First-principles data

With r²SCAN+rVV10, we obtain for orthorhombic BaLuAgTe3 (space group Cmcm) a volume of 31.3 Å³ per atom.
With r²SCAN+U, we obtain for monoclinic NaFeAs2O7 (space group C2) a density of 4.19 g/cm³ and an energy above competing phases of -12 meV/atom.
With r²SCAN, we obtain for LiAu3 (space group Pm-3m) a mean surface energy of the equilibrium shape of 0.94 J/m², a share of the equilibrium shape on its main form of face of 60 %, a flatness of the equilibrium shape of 1, an elongation of the equilibrium shape of 1, a sphericity of the equilibrium shape of 0.94 and a formation energy of a 5 nm particle of -0.244 eV per atom.
With r²SCAN, we obtain for triclinic Li3CuGaAl3Ge8N16 (space group P1) a bulk modulus of 171 GPa.
Calculations on orthorhombic Na2HfGeO5 (space group P212121) with HSE06 yield a calculated band gap of 5.04 eV.
With r²SCAN, we obtain for the (100) surface of Y3Sc7O14 (space group Amm2) a work function of 3.46 eV.
Calculations on LaPaTi2N4 (space group Pmmn) with r²SCAN yield a formation energy of -1.70 eV per atom.
With a Pourbaix diagram (r²SCAN, with tabulated energies of ions and oxides), we obtain for monoclinic LiSr5GdMg5O12 (space group P21/m) (pH: 7) a driving force to decompose in water at pH 7 and 1.23 V of 0.75 eV per atom, a share of its atoms other than O and H that dissolve or leave as gas at pH 7 and 1.23 V of 100 % and a volume of the solids with oxygen that it turns into at pH 7 and 1.23 V, over its own of 0.0.
With r²SCAN, we obtain for orthorhombic Al2WO6 (space group Pbcn) a volume of 9.5 Å³ per atom.
With r²SCAN, we obtain for Al3S4Cl (space group C2) a net magnetic moment of 0.00 μB per atom.
With band alignment (HSE06, as a correction to r²SCAN+rVV10), we obtain for the tetragonal RbBa3Hf3O8F3 (001) surface (space group P4/nmm) (against: CdTe) a barrier for electrons from CdTe by HSE06 at the most stable face of 4.94 eV, a barrier for holes from CdTe by HSE06 at the most stable face of -1.47 eV and a limiting barrier from CdTe by HSE06 of -1.47 eV.
With r²SCAN+rVV10, we obtain for the (001) surface plane of tetragonal (CO2)(SO2F2) (space group P-421m) an ionization potential of 7.44 eV.
With r²SCAN+rVV10, we obtain for tetragonal BaWS4 (space group I41/a) a volume of 28.2 Å³ per atom.
With r²SCAN+rVV10, we obtain for rhombohedral GeSb2S4 (space group R-3m) a shear modulus of 26 GPa and a Young's modulus of 65 GPa.
Calculations on the orthorhombic Y3Ni2RhSb3 (110) surface (space group Imm2) (NSP calculation) with GGA-PBEsol yield a surface energy of 1.39 J/m².
With r²SCAN, we obtain for the monoclinic Ca2Zr4C3O3 (001) surface (space group P21/m) a surface energy of 0.59 J/m².
With r²SCAN, we obtain for monoclinic Mn2Fe5OF2 (space group P2/m) a volume of 13.2 Å³ per atom.
Calculations on tetragonal Be2AsI (space group I-42d) with r²SCAN yield a shear modulus of 35 GPa and a Young's modulus of 84 GPa.
Calculations on trigonal Zr2TaWC3N (space group P3m1) with r²SCAN yield a net magnetic moment of 0.00 μB per atom.
Calculations on orthorhombic LiZn2F5 (space group Cmcm) with r²SCAN yield a formation energy of -2.70 eV per atom.
With HSE06, we obtain for orthorhombic RaGe (space group P212121) a calculated band gap of 0.18 eV.
With HSE06, we obtain for tetragonal TiSn4O6 (space group P-421c) a calculated least direct gap of 1.91 eV.
Calculations on tetragonal Mg3SiO (space group P4/mbm) with r²SCAN+rVV10 yield a volume of 14.6 Å³ per atom.
With r²SCAN, we obtain for rhombohedral ordered ZrW1.25Mo0.75 (space group R-3m) a bulk modulus of 212 GPa.